{"compound": "titanium(IV) oxide-B", "system": "(001)-plane biaxial strain: +3%", "method": "GLLB-SC", "computed smallest direct gap [eV]": 5.078, "measured": "unstrained TiO2 (anatase, I41/amd): smallest direct gap 3.5 eV"}
{"compound": "ordered InSe₀.₅S₀.₅", "space_group": "Pmn2₁", "method": "RPBE+D3", "volume [Å³/atom]": 26.2}
{"compound": "ZrNbN₂", "space_group": "P4/mmm", "system": "(001)-plane biaxial strain: +2.4%", "method": "PW91", "remark": "doubtful", "energy relative to the unstrained cell [meV/atom]": 22.89}
{"compound": "rocksalt hafnium(III) nitride", "system": "pressurized to 10 GPa", "method": "r2SCAN", "density of states within about 0.2 eV of the Fermi level [states/eV per atom]": 0.285, "mean Fermi velocity [10⁵ m/s]": 11.45}
{"compound": "2H-tungsten(IV) selenide", "system": "(0001)-plane biaxial strain: -1.5%", "method": "PBE+D3(BJ)", "static dielectric constant": 13.3, "measured": "unstrained WSe2 (P63/mmc): static permittivity 16 (in the basal plane)"}
{"compound": "ordered Ba₀.₅Sr₀.₅HfO₃", "space_group": "P4/mmm", "system": "(110)-plane biaxial strain: +1.6%", "method": "PBE0@PBE", "computed smallest direct gap [eV]": 6.201}
{"compound": "Pt₃IrSi₄", "space_group": "Pm", "method": "PET-OMat-S (machine-learned potential)", "shear modulus (Hill average) [GPa]": 78.24, "Young's modulus (Hill average) [GPa]": 206.0}
{"compound": "ordered ZnSe₀.₅Te₀.₅", "space_group": "Pmn2₁", "method": "PBEsol", "remark": "without LO-TO splitting", "highest zone-center phonon frequency [cm-1]": 213}
{"compound": "Eu₃STe₂", "space_group": "P-3m1", "method": "SevenNet-l3i5 (machine-learned potential)", "shear modulus (Hill average) [GPa]": 21.05, "Young's modulus (Hill average) [GPa]": 51.25, "elastic constant C11 [GPa]": 56.74, "elastic constant C12 [GPa]": 13.89, "elastic constant C13 [GPa]": 20.03, "elastic constant C33 [GPa]": 50.48}
{"compound": "B2 ScAg", "space_group": "Pm-3m", "method": "PBEsol", "volume [Å³/atom]": 19.3, "measured": "volume 19.86 Å³/atom (diffraction)"}
{"compound": "C11b niobium disilicide", "system": "(001)-plane biaxial strain: -0.5%", "method": "PET-OMat-S (machine-learned potential)", "volume [Å³/atom]": 14.8, "measured": "unstrained NbSi2 (P6222): volume 14.60 Å³/atom (diffraction)"}
{"compound": "ZnO (zinc monoxide)", "system": "two-dimensional (2D) nanosheet", "method": "PBEsol+D3", "highest zone-centre vibration of the computed cell [cm⁻¹]": 576.8}
{"compound": "CdZnSSe", "space_group": "Pmm2", "system": "at 0.5 GPa", "method": "PBE+D3(BJ)", "computed smallest direct gap [eV]": 0.961, "measured": "Cd0.5Zn0.5S0.5Se0.5 (wurtzite, P63mc): band gap 2.43 eV (film, 300 K, optical transmission)"}
{"compound": "Fe3CoNi8", "space_group": "P2/m", "system": "+0.75% uniaxial strain along [001]", "method": "MACE-MPA-0 (machine-learned potential)", "energy relative to the unstrained cell [meV/atom]": 0.448, "uniaxial stress, positive in tension [GPa]": 1.693}
{"compound": "PbAl2ZrO6", "space_group": "R32", "method": "PBEsol", "computed band gap [eV]": 2.13}
{"compound": "C (carbon)", "space_group": "Fd-3m", "system": "(111)-plane biaxial strain: -1%", "method": "AIREBO (force field)", "lowest optical phonon at the zone centre (negative if imaginary) [cm⁻¹]": 1667}